crystal; space group; method; remark; result; lab value
CaCr2O6; C2/c; r2SCAN+rVV10; -; "largest local moment 0.86 μB; Js 0.23 T; lowest energy among non-FM spin configurations, referenced to FM 3 meV per magnetic atom"; -
V5Pt3N; P63/mcm; r2SCAN; -; "largest local moment 1.03 μB; Js 0.00 T; modulus of the electron spin polarization P(EF) 0.0 %; lowest energy among non-FM spin configurations, referenced to FM -58 meV per magnetic atom"; -
Sr2FeSbO6; C2/m; r2SCAN; -; "largest local moment 3.91 μB; Js 0.00 T; lowest energy among non-FM spin configurations, referenced to FM -60 meV per magnetic atom"; -
Gd2Te3; R-3; r2SCAN+rVV10; -; "largest local moment 7.03 μB; Js 0.44 T; lowest energy among non-FM spin configurations, referenced to FM -2 meV per magnetic atom"; -
LiFe2OsO6; R3; HSE06; -; "largest local moment 3.96 μB; Js 0.34 T; lowest energy among non-FM spin configurations, referenced to FM -70 meV per magnetic atom"; -
LiIr3; P63/mmc; r2SCAN; -; "largest local moment 0.38 μB; Js 0.26 T; modulus of the electron spin polarization P(EF) 31 %; lowest energy among non-FM spin configurations, referenced to FM 4 meV per magnetic atom"; -
Fe2P2O7; P-1; r2SCAN+U; -; "largest local moment 3.43 μB; Js 0.00 T; lowest energy among non-FM spin configurations, referenced to FM -1 meV per magnetic atom"; -
BaMnFeAs2; I-4m2; r2SCAN; -; "largest local moment 3.81 μB; Js 0.10 T; modulus of the electron spin polarization P(EF) 96 %; lowest energy among non-FM spin configurations, referenced to FM -279 meV per magnetic atom"; -
CaCoGe2O6; C2/c; r2SCAN+U; -; "largest local moment 2.62 μB; Js 0.00 T; lowest energy among non-FM spin configurations, referenced to FM -3 meV per magnetic atom"; ordered moment 3.28 μB (for Co, 1.4 K, neutron powder diffraction)
MgNiS4; P21/c; r2SCAN; -; "largest local moment 1.35 μB; Js 0.00 T; lowest energy among non-FM spin configurations, referenced to FM -77 meV per magnetic atom"; -
Nb4MnB5; Cmcm; r2SCAN; the magnetic order is undecided; "largest local moment 2.47 μB; Js 0.25 T; modulus of the electron spin polarization P(EF) 2 %; lowest energy among non-FM spin configurations, referenced to FM 0.0 meV per magnetic atom"; -
CoBrCl; Pmn21; r2SCAN; -; "largest local moment 2.55 μB; Js 0.00 T; lowest energy among non-FM spin configurations, referenced to FM -51 meV per magnetic atom"; -
Cs2PbCrCl6; I4/m; r2SCAN+rVV10; the magnetic order is undecided; "largest local moment 3.41 μB; Js 0.00 T; lowest energy among non-FM spin configurations, referenced to FM -1 meV per magnetic atom"; -
cubic CuFe2O4; Fd-3m; r2SCAN; the magnetic order is undecided; "largest local moment 3.83 μB; Js 0.16 T; modulus of the electron spin polarization P(EF) 86 %"; saturation magnetisation 0.17 T (spinel, 293 K)
MnGaAlO4; Imma; r2SCAN+U; -; "largest local moment 4.14 μB; Js 0.00 T; lowest energy among non-FM spin configurations, referenced to FM -49 meV per magnetic atom"; -
RbCuF4; Cmcm; r2SCAN; -; "largest local moment 1.06 μB; Js 0.00 T; lowest energy among non-FM spin configurations, referenced to FM -281 meV per magnetic atom"; -